First-principles data

CuInTe2 (P3m1) was studied in PET-MAD-S 1.6 (machine-learned potential), where its bulk modulus B equals 45 GPa. In the lab, CuInTe2 (I-42d) shows a bulk modulus of 36 GPa.
Within LAK, orthorhombic hafnium monosilicide (Cmmm, No. 65) is found to have a DOS within ~0.2 eV of E$_{F}$ of 0.422 states/eV per atom and a mean Fermi speed of 5.708 10⁵ m/s.
Within mBJ, trigonal ordered Cd$_{0.5}$Zn$_{0.5}$S$_{0.5}$Se$_{0.5}$ (P3m1, No. 156) (on the lattice of HgZnSSe) is found to have a calculated energy band gap of 2.06 eV. Measurements on Cd0.5Zn0.5S0.5Se0.5 (wurtzite, P63mc) find a band gap of 2.43 eV (film, 300 K, optical transmission).
rhombohedral ordered Sn$_{0.25}$Si$_{0.75}$ (R3m, No. 160) (on the lattice of GeSi3) was studied in PET-OMAD-S (machine-learned potential), where its lowest q = 0 optical phonon frequency ν$_{opt}$ (minus sign if imaginary) equals 21.82 cm-1.
tetragonal ordered InAs$_{0.25}$Sb$_{0.75}$ (P$\bar{4}$m2, No. 115) was studied in PBEsol, where its atomic volume equals 33.0 Å³/atom.
orthorhombic ordered InCl$_{0.5}$I$_{0.5}$ (Amm2, No. 38) (+0.75% uniaxial strain along [010]) was studied in HSE06@PBE, where its calculated lowest direct bandgap equals 1.673 eV.
rhombohedral zinc germanium dinitride (R3m, No. 160) was studied in HSE06, where its calculated energy band gap equals 0.43 eV. In the lab, ZnGeN2 (Pna21) shows a band gap of 3.4 eV (direct).
hcp Ru (P63/mmc) (at 8 GPa) was studied in revTPSS, where its DOS within ~0.2 eV of E$_{F}$ equals 0.751 states/eV per atom and its mean Fermi speed equals 7.120 10⁵ m/s.
Within HSE06@PBE, monoclinic ordered Al$_{0.25}$In$_{0.25}$Ga$_{0.5}$P$_{0.75}$As$_{0.25}$ (Pm, No. 6) is found to have a calculated energy band gap of 1.73 eV.
trigonal HfSSe (P3m1, No. 156) was studied in LDA, where its atomic volume equals 21.7 Å³/atom.
rhombohedral KCrSe$_{2}$ (R3m, No. 160) (on the lattice of KTiSe2) was studied in PBEsol, where its max. atomic spin moment m$_{s}$ equals 2.974 μB.
Within PBEsol, tetragonal ordered RbBr$_{0.5}$I$_{0.5}$ (P4/mmm, No. 123) (on the lattice of Cs2BrI) (remark: without LO-TO splitting) is found to have a highest phonon wavenumber at q = 0 (without LO–TO splitting) of 67 cm-1.
Within PBEsol, monoclinic PdPtGeSi (Pm, No. 6) (+1% biaxial strain in the (001) plane) is found to have an atomic volume of 15.6 Å³/atom.
Within PBE, CsCl-type AgLi is found to have a ρ$_{calc}$ of 5.907 g/cc, a mean distance to the closest neighbouring atom of 2.757 Å, a unit-cell parameter a of 3.184 Å and an average distance from the Li site to its 8 nearest neighbors of 2.757 Å. In the lab, it shows a density of 5.99 g/cm³ (CsCl type) and a = 3.174 Å (cubic).
Within HSE06@PBE, orthorhombic AlB$_{7}$N$_{8}$ (Cmm2, No. 35) (-3% uniaxial strain along [001]) is found to have a calculated energy band gap of 5.27 eV.
AlPt3 (Pm-3m) was studied in PBEsol, where its atomic volume equals 14.5 Å³/atom.
trigonal lanthanum scandium oxide (P3m1, No. 156) was studied in PBE, where its hole effective mass (harmonic mean over directions) equals 2.005 m_e.
Within PBE+D3(BJ), orthorhombic GaB$_{3}$SbAs$_{3}$ (Ima2, No. 46) (Cm order with 42% unlike pairs) (remark: doubtful: it includes the strain energy of another functional's geometry) is found to have a relative energy E$_{rel}$ (reference: R3m ordering) of 11.03 meV per atom.
Within PBEsol, tetragonal gallium(III) phosphate (I$\bar{4}$, No. 82) is found to have a Voigt–Reuss–Hill shear modulus of 18.49 GPa, a VRH Young's modulus of 44.00 GPa, an elastic constant C$_{11}$ of 55.70 GPa, an elastic constant C$_{12}$ of -10.81 GPa and an elastic constant C$_{13}$ of 20.21 GPa.
Within HSE06, a 2D slab of ordered Hf$_{0.5}$Zr$_{0.5}$Se$_{2}$ (-1.5% uniaxial strain along a shortest lattice vector) is found to have a calculated lowest direct bandgap of 0.960 eV.
Sc2MnGeTe5 (P3m1) was studied in rev-vdW-DF2, where its unit-cell parameter a equals 4.120 Å, its c lattice constant equals 16.95 Å, its ρ$_{calc}$ equals 5.700 g/cc and its mean distance to the closest neighbouring atom equals 2.881 Å.
Within Stillinger-Weber (force field), Cd4HgSe5 (P3m1) is found to have an atomic volume of 27.8 Å³/atom.
Within PBEsol+D3, tetragonal beryllium monoxide (P4$_{2}$/mnm, No. 136) (+2% biaxial strain in the (001) plane, other dimensions held) is found to have a ΔE vs. the undeformed cell of 6.767 meV per atom and an average in-plane stress (σ$_{xx}$ + σ$_{yy}$)/2 (tensile > 0) of 7.665 GPa.
tetragonal CsReS$_{4}$ (I4$_{1}$/amd, No. 141) was studied in HSE06, where its calculated energy band gap equals 1.81 eV.